Simulation summary

formula & space group & system & theory & remark & result & lab value \\
\hline
AsCaNi4P2 & P4/mmm, no. 123 & neutral P-on-As antisite, 32 atoms per supercell, pure elements as reference & vdW-DF3-opt1 & doubtful: it includes the strain energy of another functional's geometry & energy of formation -0.86 eV & - \\
In2HfSe3 & P21/m & neutral Hf interstitial, 48-atom cell & DFT-LDA & - & maximum spin magnetic moment on a single atom 0.001 μB & - \\
BaBiIn3 (100) surface & I4mm, no. 107 & 7.3 Å thick film & DFT (PBEsol) & doubtful: the cells may differ in a second way, such as a distortion that only some of them made, so their differences needn't come from the stated change & density of states N(E) averaged over approximately E_F ± 0.2 eV 0.527 states/eV per atom & - \\
RhSnU & P-62m, no. 189 & - & HSE06 hybrid DFT & - & density of states N(E) averaged over approximately E_F ± 0.4 eV 0.282 states/eV per atom; spin polarization near the Fermi level 30.91 %; maximum spin magnetic moment on a single atom 1.991 μB & ordered moment = 2.1 μB (for U, by neutron scattering) \\
Co2Mn3Ni5Pt2 & Pm, no. 6 & - & DFT (PBEsol) & - & density of states N(E) averaged over approximately E_F ± 0.4 eV 1.274 states/eV per atom; spin polarization near the Fermi level 18.00 %; maximum spin magnetic moment on a single atom 2.972 μB & - \\
BaCu3Pd2 & P6/mmm, no. 191 & - & r2SCAN meta-GGA & - & density of states N(E) averaged over approximately E_F ± 0.4 eV 0.282 states/eV per atom & - \\
KMnSbI6 & P312 & - & r2SCAN+rVV10 & doubtful: it includes the strain energy of another functional's geometry & formation energy from the elements -1.05 eV per atom & - \\
ordered Hf0.5Zr1.5N (010) surface & Amm2, no. 38 & 15.2 Å thick film & HSEsol & doubtful: it includes the strain energy of another functional's geometry & γ_surf 2.40 J/m² & - \\
Ag2Al & P4/nmm & (001) surface, 12.0 Å film & AM05 & doubtful: it includes the strain energy of another functional's geometry & γ_surf 1.42 J/m² & - \\
SiSn2Ti3Zr3 & P-62m, no. 189 & Sb incorporated on the Sn sublattice, doped with 25% antimony & DFT (PBEsol) & - & density of states N(E) averaged over approximately E_F ± 0.4 eV 0.582 states/eV per atom & - \\
BiTe4Tl5 & - & slab model of the (110) surface, around 9 Å in thickness, indices relative to the ordered structure's axes, outermost Tl exchanged for In & HSE06 hybrid DFT & - & calculated bandgap energy 1.01 eV & - \\
Br2Cl4Rb2Ti & I4/mmm, no. 139 & - & r2SCAN+D3(BJ) & - & formation energy from the elements -2.08 eV per atom & - \\
BPSi2 & I-42d, no. 122 & - & r2SCAN meta-GGA & - & Debye temperature Θ_D from the average sound velocity 834.9 K & - \\
Cs2AsF5 & I4mm & (100) surface, 13.2 Å film & DFT (PBEsol) & - & valence band maximum below the vacuum level 6.19 eV & - \\
AgCu5Ni (11-20) surface & R3m, no. 160 & 5.2 Å thick film & r2SCAN meta-GGA & - & net magnetic moment μ 0.09 μB per atom & - \\
AgPt2 (100) surface & P2_1/m, no. 11 & 8.1 Å thick film & DFT-LDA & - & density of states N(E) averaged over approximately E_F ± 0.2 eV 1.222 states/eV per atom & - \\
As3Ga2In5Sb4 & Cm, no. 8 & Ge incorporated on the Ga sublattice (next to 1 As and 3 Sb), substitution level 1/6 & r2SCAN meta-GGA & doubtful & energy of substitution 0.98 eV & - \\
Cu3SiY2 & Fmmm, no. 69 & - & HSE06 hybrid DFT & - & density of states N(E) averaged over approximately E_F ± 0.4 eV 0.473 states/eV per atom & - \\
GaO4ScZn & R3m, no. 160 & F incorporated on the O sublattice (next to 3 Sc and 1 Zn), substitution level 1/16 & SevenNet-l3i5 (machine-learned potential) & - & energy of substitution 0.08 eV & - \\
MoN3Ta2 & P-6m2, no. 187 & C incorporated on the N sublattice (next to 6 Ta), substitution level 1/12 & DFT (PBEsol) & - & density of states N(E) averaged over approximately E_F ± 0.4 eV 0.291 states/eV per atom & - \\
Al2C2Ti3W & P3m1, no. 156 & - & HSE06 hybrid DFT & - & calculated bandgap energy 0.00 eV & - \\
AgAl4Cu2 (100) surface & I4mm, no. 107 & 5.5 Å thick film & HSEsol & doubtful: the cells may differ in a second way, such as a distortion that only some of them made, so their differences needn't come from the stated change & vacuum work function 4.00 eV & - \\
AgGaSe2 & P-4m2, no. 115 & Zn incorporated on the Ga sublattice, substitution level 1/8 & HSE06 hybrid DFT & - & calculated maximum bandgap in the neighbourhood of the Fermi energy 0.957 eV; calculated highest occupied to lowest unoccupied eigenvalue gap 0.000 eV & undoped AgGaSe2 (I-42d): band gap = 1.83 eV (direct) \\
CoPd & - & slab model of the (10-10) surface, approx. thickness: 9 Å, orientation: {211} (parent cubic basis), substitution: Ir for outermost Pd & r2SCAN meta-GGA & - & net magnetic moment μ 1.18 μB per atom & - \\